Simulation summary

chalcopyrite ZnSiAs2 [I-42d], +3.6% uniaxial strain along [001], other dimensions held by HSE06 hybrid DFT -> calculated electronic band gap 1.80 eV; vs measured: unstrained ZnSiAs2 (I-42d): band gap 1.7 eV
orthorhombic RhInCu2 [Pmm2, No. 25], on the lattice of RhAgCu2 by optB88-vdW -> calculated electronic band gap 0.00 eV